Computed values

gamma-Si3N4 (Fd-3m) / GGA-PBEsol / volume 8.3 Å³/atom; vs lab value: Si3N4 (P63/m): volume = 10.42 Å³/atom (diffraction)
GaBP2 (P3m1) / PET-MAD-S 1.6 (machine-learned potential) (remark: without LO-TO splitting) / maximum zone-center phonon frequency (no LO-TO splitting) 714 cm^-1
Hf2O9Sr3Ti (#164) / SevenNet-0 (machine-learned potential) / volume 13.5 Å³/atom
Al3Cu (#166) / SevenNet-l3i5 (machine-learned potential) / heat of formation -0.06 eV atom⁻¹
PtS2Se2Sn (#6) / PBE+D3(BJ) / theoretical minimum direct band gap 0.580 eV
NiTe2Zn (#160) / SevenNet-0 (machine-learned potential) / volume 26.2 Å³/atom
VWMo2S8 (P-6m2) / PBE+D3(BJ) / mean density of states in a window of roughly ±0.4 eV centred on EF 0.154 states/eV per atom / spin polarization near EF -23.48 % / largest local spin magnetic moment μ_spin 0.718 μ_B
CdMg2Te6Zn3 (#156) / GGA-PBEsol / hole effective mass (harmonic mean over directions) 0.301 mₑ
FeGe2Mo2 (#58) / GGA-PBE / cell length a 9.214 Å / lattice parameter b 11.09 Å / unit-cell parameter c 2.830 Å
Al2GaInSb4 (#6), -1.5% uniaxial strain along [001], other dimensions held / GGA-PBEsol / strain energy 2.016 meV atom⁻¹ / stress along the uniaxial loading direction (positive for tension) -1.395 GPa
Ag7As4Fe (#15) / GGA-PBE / cell length a 13.90 Å / lattice parameter b 6.222 Å / unit-cell parameter c 12.45 Å / angle between the a and c axes of the conventional cell 116.6 deg
SnSiC2 (P3m1), P3m1 order with 12% unlike pairs / GGA-PBE / E_rel (reference: P3m1 ordering, 25% unlike pairs) 5.679 meV atom⁻¹
IrO3Ru (#161) / PET-OMat-S (machine-learned potential) (remark: doubtful: it relaxed to a cell whose proportions differ from the given one's by over 8%) / polycrystalline shear modulus in the Voigt-Reuss-Hill approximation 59.66 GPa / VRH Young's modulus 164.9 GPa / elastic modulus C11 307.8 GPa / elastic modulus C12 207.0 GPa / elastic modulus C13 216.9 GPa / elastic modulus C33 232.4 GPa
Mg14CuCoO16 (P4/mmm), -1.5% biaxial strain in the (001) plane / PET-OMat-S (machine-learned potential) / volume 9.5 Å³/atom
Ti3Ta3Al2C4 (P-3m1), +1.2% biaxial strain in the (0001) plane / GGA-PBE / mean density of states in a window of roughly ±0.4 eV centred on EF 0.305 states/eV per atom / strain energy 4.708 meV atom⁻¹ / average of the two in-plane principal stresses (tension taken as positive) 4.874 GPa
K3TeF (Pm-3m), +1.2% biaxial strain in the (001) plane / TASK / theoretical energy gap 5.11 eV
ScTaSbP (P-6m2) / PET-OMat-S (machine-learned potential) (remark: without LO-TO splitting) / maximum zone-center phonon frequency (no LO-TO splitting) 375 cm^-1
CrGe3La (#194), spins ferromagnetic / GGA-PBE / volume 19.3 Å³/atom; vs lab value: CrGe3La (P63/mmc): volume = 19.20 Å³/atom (295 K, diffraction)
CoGePd (#129) / SevenNet-0 (machine-learned potential) / volume 13.7 Å³/atom
rutile GeO2 (#136) / MACE-MPA-0 (machine-learned potential) / heat of formation -1.78 eV atom⁻¹; vs lab value: formation enthalpy = -580 kJ/mol, or -2 eV/atom (tetragonal, 298 K)
hcp Sc (P63/mmc) / r²SCAN (remark: without LO-TO splitting) / maximum zone-center phonon frequency (no LO-TO splitting) 236 cm^-1; vs lab value: highest zone-centre phonon = 230.5 cm⁻¹ (inelastic neutron scattering)
CsCl-type AlPd, -1.6% uniaxial strain along [110] / GGA-PBE (remark: without LO-TO splitting) / maximum zone-center phonon frequency (no LO-TO splitting) 235 cm^-1
Cu2O2Pb (#141) / LDA (remark: doubtful: it includes the strain energy of another functional's geometry) / heat of formation -0.72 eV atom⁻¹
AsIn2N (#160), -3% biaxial strain in the (0001) plane / r²SCAN (remark: without LO-TO splitting) / maximum zone-center phonon frequency (no LO-TO splitting) 489 cm^-1
AlAsInP (#160), +4.5% shear strain between [1-100] and [0001] / MACE-MPA-0 (machine-learned potential) / strain energy 3.720 meV atom⁻¹ / shear stress τ 1.059 GPa
CoCu3 (#65), +3% uniaxial strain along [100] / GGA-PBE / magnetization M 0.33 μB/atom
Ge2NiPd (#31) / PET-OMat-S (machine-learned potential) / polycrystalline shear modulus in the Voigt-Reuss-Hill approximation 43.08 GPa / VRH Young's modulus 115.7 GPa
33R-CSi / PET-OMat-S (machine-learned potential) / volume 10.5 Å³/atom; vs lab value: CSi (P3m1): volume = 10.34 Å³/atom (diffraction)
BiO3Ru (#161) / PW91 / mean density of states in a window of roughly ±0.2 eV centred on EF 0.621 states/eV per atom
Ti2Nb3CrN6 (P3m1), +2% uniaxial strain along [11-20] / WC / magnetization M 0.18 μB/atom
Fe5Au4Ag (Imma) / GGA-PBE / volume 15.1 Å³/atom
Ga4AlAsPSb3 (Cm) / PET-MAD-S 1.6+D3(BJ) (machine-learned potential) / heat of formation -0.30 eV atom⁻¹